According to PBE+U, lithiophilite (lithium manganese phosphate) has a unit-cell edge length a of 10.609 angstrom, a b lattice parameter of 6.182 angstrom and a c-axis lattice parameter of 4.797 angstrom. In the lab, it shows a = 10.419, b = 6.088, c = 4.73 Å (150 K, four-circle X-ray diffraction, on the paper's own axes).
At the PBE level, double perovskite barium nickel tungstate shows a unit-cell edge length a of 8.128 angstrom. Experimentally, it has a = 8.066 Å (diffraction).
According to vdW-DF-cx, Cr5B3 in I4/mcm has a unit-cell edge length a of 5.400 angstrom and a c-axis lattice parameter of 9.879 angstrom. When it is measured, a = 5.478, c = 10.092 Å (powder, X-ray diffraction).
According to revPBE, spinel zinc gallate in Fd3̄m, no. 227 has a unit-cell edge length a of 8.506 angstrom. Experimentally, it has a = 8.37 Å (spinel).
According to PBE+U, o-terbium manganite has a unit-cell edge length a of 5.934 angstrom, a b lattice parameter of 7.462 angstrom and a c-axis lattice parameter of 5.350 angstrom. In the lab, TbMnO3 (Pnma) shows a = 5.293, b = 5.838, c = 7.402 Å (orthorhombic perovskite, Pbnm setting, on the paper's own axes).
At the AM05 level, tetragonal tungsten disilicide shows a unit-cell edge length a of 3.193 angstrom and a c-axis lattice parameter of 7.805 angstrom. Experimentally, it has a = 3.212, c = 7.88 Å (tetragonal).
At the vdW-DF2 level, B1 titanium carbide shows a unit-cell edge length a of 4.406 angstrom. In experiments on it, a = 4.33 Å (fcc).
At the r2SCAN+D3 level, half-Heusler yttrium platinum antimonide shows a unit-cell edge length a of 6.551 angstrom. In experiments on it, a = 6.532 Å (powder).
According to PBE0, galaxite (manganese aluminate) has a unit-cell edge length a of 8.192 angstrom. When it is measured, a = 8.258 Å (galaxite, spinel, 298 K, X-ray diffraction).
At the HSE06 level, hexagonal chromium disilicide shows a unit-cell edge length a of 4.350 angstrom and a c-axis lattice parameter of 6.280 angstrom. As measured, it has a = 4.42 Å (γ hP9).
According to HSEsol, calcium iodide (CaI₂) in P3̄m1, no. 164 has a unit-cell edge length a of 4.462 angstrom and a c-axis lattice parameter of 7.151 angstrom. As measured, it has a = 4.48, c = 6.96 Å (diffraction).
At the r2SCANh level, cubic barium titanate in Pm3̄m, no. 221 shows a unit-cell edge length a of 3.982 angstrom. When it is measured, a = 4 Å (cubic perovskite).
At the vdW-DF2 level, Mo2C in Pbcn shows a unit-cell edge length a of 4.833 angstrom, a b lattice parameter of 6.192 angstrom and a c-axis lattice parameter of 5.328 angstrom. Measurements on it find a = 4.737, b = 6.032, c = 5.202 Å (powder XRD, on the paper's own axes).
According to revPBE, hcp holmium has a unit-cell edge length a of 3.641 angstrom and a c-axis lattice parameter of 5.650 angstrom. In experiments on Ho (P63/mmc), a = 3.564, c = 5.631 Å (hcp, 293 K).
According to PBEsol, rock-salt AgF in Fm-3m has a unit-cell edge length a of 4.889 angstrom. Experimentally, it has a = 4.92 Å (rocksalt, 298 K).
According to r2SCAN+rVV10, rubidium cobalt fluoride (RbCoF₃) in Pm3̄m, no. 221 has a unit-cell edge length a of 4.089 angstrom. In experiments on it, a = 4.138 Å (cubic perovskite, 298 K).
At the SCAN level, NiAs-type PtSn in P6₃/mmc, no. 194 shows a unit-cell edge length a of 4.113 angstrom and a c-axis lattice parameter of 5.415 angstrom. Experiment gives it a = 4.1, c = 5.42 Å (NiAs type).
According to r2SCAN+rVV10, beta-gallium nitride has a unit-cell edge length a of 4.488 angstrom. Experiment gives it a = 4.502 Å (zincblende, grown from Na-Ga melt).
At the optB88-vdW level, PbTaSe₂ (lead tantalum selenide) in P6̄m2, no. 187 shows a unit-cell edge length a of 3.480 angstrom and a c-axis lattice parameter of 9.477 angstrom. In the lab, it shows a = 3.44, c = 9.35 Å (diffraction).
At the optB88-vdW level, tephroite (manganese orthosilicate) shows a unit-cell edge length a of 10.540 angstrom, a b lattice parameter of 6.268 angstrom and a c-axis lattice parameter of 4.919 angstrom. In the lab, it shows a = 10.601 Å (polycrystal, X-ray diffraction, on the paper's own axes).
According to PBE0, NaBaP3O9 in P212121 has a unit-cell edge length a of 5.852 angstrom, a b lattice parameter of 11.152 angstrom and a c-axis lattice parameter of 12.368 angstrom. Experiment gives it a = 5.785, b = 11.055, c = 12.278 Å (diffraction, on the paper's own axes).
At the RPBE level, monoclinic copper(II) fluoride shows a unit-cell edge length a of 3.792 angstrom, a b lattice parameter of 4.669 angstrom, a c-axis lattice parameter of 5.402 angstrom and a β angle of 117.20 deg. In the lab, it shows a = 3.294, b = 4.568, c = 5.358 Å (4.2 K, neutron powder diffraction, on the paper's own axes).
According to r2SCAN0, KIO4 in I41/a has a unit-cell edge length a of 5.723 angstrom and a c-axis lattice parameter of 12.348 angstrom. As measured, it has a = 5.726, c = 12.607 Å (single crystal, 297 K, single-crystal X-ray diffraction).
According to r2SCANh, Na2ZnGe2Se6 in I4/mcm has a unit-cell edge length a of 7.864 angstrom and a c-axis lattice parameter of 18.839 angstrom. When it is measured, a = 7.757, c = 18.734 Å (293 K, diffraction).